Calculated properties

[HISS] Y2CoIr2Au (C2/m): magnetization M = 0.35 μB per atom
[r2SCAN+D3(BJ)] C16H28CuN2O2 (C2/c), under biaxial strain of -2.25% in the (100) plane: magnetization M = 0.02 μB per atom
[LDA+SOC] Fe2B3 (Cmcm): magnetization M = 0.44 μB per atom
[HSE06] AgFe2SbTe4 (Aem2), -1.2% biaxial strain in the (001) plane: magnetization M = 0.00 μB per atom
[mBEEF] Hf4Fe3Rh (Pmmm): magnetization M = 0.16 μB per atom
[r²SCAN] VNbFe4 (F-43m), on the lattice of VReFe4 (remark: doubtful: the cells may be in different spin or electronic states, so their differences needn't come from the stated change): magnetization M = 1.55 μB per atom
[HSE06+D3(BJ)] MnIrO4 (P2/m) (remark: doubtful): magnetization M = 0.33 μB per atom
[TM] Fe3Sn (P63/mmc), under biaxial strain of +1% in the (10-10) plane: magnetization M = 1.71 μB per atom; vs observed: unstrained Fe3Sn (P63/mmc): saturation moment per atom = 1.7 μB (single crystal, 2 K, SQUID magnetometry)
[PBEsol] TaTiCoIn (P4mm), cell parameters taken from HfTiCoIn: magnetization M = 0.25 μB per atom
[PBEsol] Heusler TiCo2Al (Fm-3m): magnetization M = 0.24 μB per atom; vs observed: net moment = 0.185 μB/atom
[WC] MnB4 (Immm): magnetization M = 0.11 μB per atom
[rev-vdW-DF2] manganese triiodide (P63/mcm), moments alternating up-down-up-down: magnetization M = 0.00 μB per atom
[vdW-DF] Co5B2 (C2/c): magnetization M = 0.70 μB per atom
[HISS] RaCrS2 (P4/nmm): magnetization M = 1.00 μB per atom
[r²SCAN] FeCo4Pt (P6/mmm): magnetization M = 1.80 μB per atom
[WC] ordered MnCo2Si0.5Ge0.5 (P4/mmm): magnetization M = 1.25 μB per atom